DFT results

Formula, Symmetry, measured, Method, Result
lithium niobite (LiNbO2), -, -, HSE06, theoretical band gap 2.44 eV
B2O6SnZn, "R-3, No. 148", -, r2SCAN, volume 9.6 Å³ per atom
cubic GeMg2, -, band gap 0.54 eV (polycrystal), HSE06, theoretical band gap 0.51 eV
Au3Bi2K3, "R-3m, No. 166", -, r2SCAN+rVV10, volume 30.1 Å³ per atom